First-principles data

monoclinic GaAlO3 [C2/m], +1.5% biaxial strain in the (001) plane by GGA-PBE → calculated lowest direct bandgap 3.285 eV; vs measured: GaAlO3 (alloy, R-3c): band gap = 6.45 eV (film, XPS energy-loss onset)
orthorhombic MgSn2ZnO4 [Pmmm, #47] by GGA-PBEsol (remark: doubtful: it includes the strain energy of another functional's geometry) → formation energy per atom -1.2 eV atom⁻¹
tetragonal W2NiCuAl4 [P4/mmm, #123], +1.6% (001) biaxial strain by GGA-PBEsol → ε_⊥ (normal to the (001) plane) -2.001 %
monoclinic TaNbO5 [P2/m, #10] by GGA-PBEsol → cell volume per atom 17 Å3/atom
tetragonal KGdCr2O6 [P4/mmm, #123], -3% (001) biaxial strain by PET-OMat-S (machine-learned potential) → cell volume per atom 11 Å3/atom
tetragonal LiZnSb [P4/nmm, #129] by rSCAN (remark: doubtful: it includes the strain energy of another functional's geometry) → formation energy per atom -0.4 eV atom⁻¹
tetragonal KLaAu4O8 [I-4, #82], +2% (001) biaxial strain by GGA-PBEsol → strain energy 4.505 meV atom⁻¹, average in-plane stress (tensile positive) 2.707 GPa
orthorhombic EuIn2Al2 [Imm2, #44] by LAK → highest spin moment of any atom 6.464 Bohr magnetons
TiWCu3Ni3 [Pmm2] by rSCAN → mean density of states in a window of roughly ±0.2 eV centred on E_F 0.803 states/eV per atom
cubic Mg2Pb [Fm-3m, #225] by GGA-PBEsol → mean density of states in a window of roughly ±0.2 eV centred on E_F 0.089 states/eV per atom
orthorhombic Ga2B2N3P [Amm2, #38] by GGA-PBEsol → cell volume per atom 10 Å3/atom
monoclinic Ag5CuSn2 [P21/m, #11], +2.4% axial strain in the [001] direction by GGA-PBE → mean density of states in a window of roughly ±0.4 eV centred on E_F 0.257 states/eV per atom
orthorhombic InAl2SbAs2 [Imm2, #44] by PET-OMAD-S (machine-learned potential) → incompressibility 56 GPa
tetragonal BaZnVO4 [I4mm, #107], P = 5 GPa by rev-vdW-DF2 → mean density of states in a window of roughly ±0.2 eV centred on E_F 0.374 states/eV per atom
orthorhombic In2TeS [Ima2, #46], P = 4 GPa by GGA-PBE → cell volume per atom 27 Å3/atom
cubic La3PbC [Pm-3m, #221] by DFT-LDA → mean density of states in a window of roughly ±0.2 eV centred on E_F 0.547 states/eV per atom, G_Hill 42.62 GPa, VRH Young's modulus 105.9 GPa, elastic stiffness constant C11 139.2 GPa, elastic stiffness constant C12 33.22 GPa, elastic stiffness constant C44 36.84 GPa
trigonal Ru5Rh [P-3m1, #164], +2.4% (0001) biaxial strain by PBE+SOC → calculated energy band gap 0.0 eV
rhombohedral YAlN2 [R-3m, #166] by PBE0@PBE → calculated energy band gap 2.5 eV
tetragonal La6AlPb [P4/mmm, #123] by PET-OMat-S (machine-learned potential) → incompressibility 38 GPa
β-quartz GeO2 by LAK (remark: doubtful: it includes the strain energy of another functional's geometry) → formation energy per atom -1.7 eV atom⁻¹; vs measured: GeO2 (phase not stated): formation enthalpy = -580 kJ/mol (298 K)
orthorhombic Mg2Cu3O5 [Imm2, #44] by GGA-PBEsol (remark: doubtful) → mean density of states in a window of roughly ±0.2 eV centred on E_F 0.381 states/eV per atom
orthorhombic TiHfSi2 [Pmmm, #47] by PET-MAD-S 1.6 (machine-learned potential) → formation energy per atom -0.5 eV atom⁻¹
trigonal GaAlN2 [P3m1, #156] by GGA-PBE → min. optical phonon freq. at Γ (imag. as negative) 182.0 cm⁻¹, direction-averaged optical dielectric constant 5.189, long-wavelength refractive index n_∞ averaged over polarisation directions 2.278, double refraction (n_e − n_o) 0.037; vs measured: Al0.5Ga0.5N (alloy, P63mc): electronic permittivity = 4.4 (film, in the basal plane, infrared ellipsometry)
rhombohedral CdInAlO4 [R3m, #160] by TPSS (remark: doubtful: the differences between the cells may be largely numerical noise or rounding) → harmonic average of the effective mass of holes over crystal directions 2.899 m₀